First-principles data

compound & symmetry & method & remark & atomic volume [Å³/atom] & experimental value \\
\hline
KSrSb & P63/mmc & DFT-PBEsol & - & 34.1 & - \\
double perovskite Ba2MoNiO6 & #225 & DFT-HSE06 & not the ground state & 13.0 & volume = 13.03 Å³/atom (diffraction) \\
tetragonal VRh2 & #139 & DFT-PBEsol & - & 13.3 & - \\
Cd5SeTe4 & I-4m2 & DFT-PBEsol & - & 32.9 & - \\